BaSnSiSe₄ in P2₁/m
functional: r2SCAN+rVV10
calculated volume deformation potential of the minimum direct band gap: 2.33 eV
bulk modulus (K): 23.7 GPa

Sr₂ErCu₂GaO₇ in Ima2
functional: DFT-r2SCAN
remark: 4f levels left out; 4f moments left out
calculated volume deformation potential of the minimum direct band gap: -0.23 eV
d(log moment)/d(log volume): 0.36
bulk modulus (K): 119 GPa

AgAlSiS4 in I-4
functional: DFT-r2SCAN
calculated volume deformation potential of the minimum direct band gap: 1.35 eV
bulk modulus (K): 43.8 GPa

Sc₆SeO₁₂ in R3̄
functional: DFT-r2SCAN
calculated volume deformation potential of the minimum direct band gap: -4.06 eV
bulk modulus (K): 184 GPa

LuAlO3 in I4/mcm
functional: DFT-r2SCAN
calculated volume deformation potential of the minimum direct band gap: 0.92 eV
bulk modulus (K): 219 GPa

La₃MgAlSe₇ in P6₃
functional: r2SCAN+rVV10
calculated volume deformation potential of the minimum direct band gap: 3.33 eV
bulk modulus (K): 52.4 GPa

C13H14CdCl2N2 in P2/c
functional: r2SCAN+rVV10
calculated volume deformation potential of the minimum direct band gap: 2.35 eV
bulk modulus (K): 16.9 GPa

BiNb3(PO4)6 in R3
functional: DFT-r2SCAN
calculated volume deformation potential of the minimum direct band gap: -0.41 eV
bulk modulus (K): 55.3 GPa

Pb2Sb2O7 in Ima2
functional: DFT-r2SCAN
calculated volume deformation potential of the minimum direct band gap: -2.35 eV
bulk modulus (K): 126 GPa

CsCuSe₄ in P2₁2₁2₁
functional: r2SCAN+rVV10
calculated volume deformation potential of the minimum direct band gap: 0.47 eV
bulk modulus (K): 17.5 GPa

Ba₅Ga₆O₁₄ in Cmc2₁
functional: DFT-r2SCAN
calculated volume deformation potential of the minimum direct band gap: -3.41 eV
bulk modulus (K): 82.4 GPa

C₆H₈Cl₂O₄Pb₂ in P2₁/c
functional: r2SCAN+rVV10
calculated volume deformation potential of the minimum direct band gap: 3.15 eV
bulk modulus (K): 31.4 GPa

Cs₂PtSb₂ in Cmcm
functional: r2SCAN+rVV10
calculated volume deformation potential of the minimum direct band gap: 2.11 eV
bulk modulus (K): 17.8 GPa

La₃AuO₆ in P2/m
functional: DFT-r2SCAN
calculated volume deformation potential of the minimum direct band gap: -3.29 eV
bulk modulus (K): 116 GPa

Ni₂As₂O₇ in P1
functional: r2SCAN+U
calculated volume deformation potential of the minimum direct band gap: -0.51 eV
d(log moment)/d(log volume): 0.03
bulk modulus (K): 119 GPa

C₆H₆BFO₂ in P2₁/c
functional: r2SCAN+rVV10
calculated volume deformation potential of the minimum direct band gap: 1.37 eV
bulk modulus (K): 12.8 GPa

beta-ZrMo₂O₈
functional: DFT-r2SCAN
calculated volume deformation potential of the minimum direct band gap: -1.65 eV
bulk modulus (K): 94.8 GPa
lab value: ZrMo2O8 (α, P-31c): bulk modulus 17 GPa

Sr₂SiSe₄ in P2₁/m
functional: r2SCAN+rVV10
calculated volume deformation potential of the minimum direct band gap: -0.29 eV
bulk modulus (K): 36.7 GPa

CaAg₂TiF₈ in P2/m
functional: DFT-r2SCAN
calculated volume deformation potential of the minimum direct band gap: 0.78 eV
bulk modulus (K): 18.9 GPa

celsian-type BaAl₂Ge₂O₈
functional: DFT-r2SCAN
calculated volume deformation potential of the minimum direct band gap: -3.72 eV
bulk modulus (K): 78.7 GPa

BiAl₂Se₄ in P4/nnc
functional: r2SCAN+rVV10
calculated volume deformation potential of the minimum direct band gap: -0.02 eV
bulk modulus (K): 24.8 GPa

Ba₂GeTe₂Se₂ in P2₁/m
functional: r2SCAN+rVV10
calculated volume deformation potential of the minimum direct band gap: 1.51 eV
bulk modulus (K): 29.8 GPa

Tutton's salt Cs₂Ni(SO₄)₂·6H₂O
functional: r2SCAN+U
calculated volume deformation potential of the minimum direct band gap: -5.07 eV
d(log moment)/d(log volume): -0.03
bulk modulus (K): 28.0 GPa

NaMgP in P4/nmm
functional: DFT-r2SCAN
calculated volume deformation potential of the minimum direct band gap: -5.06 eV
bulk modulus (K): 40.6 GPa

NiO in Fm-3m
functional: r2SCAN+U
calculated volume deformation potential of the minimum direct band gap: -1.40 eV
d(log moment)/d(log volume): 0.13
bulk modulus (K): 213 GPa
lab value: bulk modulus 170.4 GPa (rhombohedrally distorted rock salt, single crystal, single-crystal x-ray diffraction under pressure)

CsGa(SeO3)2 in C2/m
functional: DFT-r2SCAN
calculated volume deformation potential of the minimum direct band gap: -4.50 eV
bulk modulus (K): 37.3 GPa

Ca₃PbF₂ in Cmcm
functional: DFT-r2SCAN
calculated volume deformation potential of the minimum direct band gap: -3.75 eV
bulk modulus (K): 43.0 GPa

MnCr₂V₃(PO₄)₆ in P1
functional: r2SCAN+U
calculated volume deformation potential of the minimum direct band gap: 0.99 eV
d(log moment)/d(log volume): 0.24
bulk modulus (K): 145 GPa

Gd(OH)Se in P21/m
functional: DFT-r2SCAN
calculated volume deformation potential of the minimum direct band gap: -3.05 eV
d(log moment)/d(log volume): 0.01
bulk modulus (K): 62.3 GPa

InF₃ in Pm3̄m
functional: DFT-r2SCAN
calculated volume deformation potential of the minimum direct band gap: -10.4 eV
bulk modulus (K): 97.0 GPa

FeSeBr₇ in Pc
functional: r2SCAN+U+rVV10
calculated volume deformation potential of the minimum direct band gap: 0.38 eV
d(log moment)/d(log volume): 0.03
bulk modulus (K): 10.9 GPa

Ni3Se4O10Cl2 in C2/m
functional: r2SCAN+U
calculated volume deformation potential of the minimum direct band gap: -2.51 eV
d(log moment)/d(log volume): 0.01
bulk modulus (K): 45.9 GPa